Computed values

According to LDA, the (101) surface plane of TlSe (I4/mcm) (10.3 Å film) has a theoretical smallest direct gap of 0.712 eV. Experimentally, bulk TlSe (I4/mcm) has a smallest direct gap of 0.99 eV (in the basal plane, polarised optical measurement).

According to PBE, a neutral vacancy on the Cl sublattice (site 2 of 2) in ordered KCl0.75Br0.25 (R-3m) (under +1% of biaxial strain in the (0001) plane ({111} on the underlying cubic axes), 32-atom cell) (remark: doubtful) has a theoretical gap between filled and empty levels of 0.081 eV.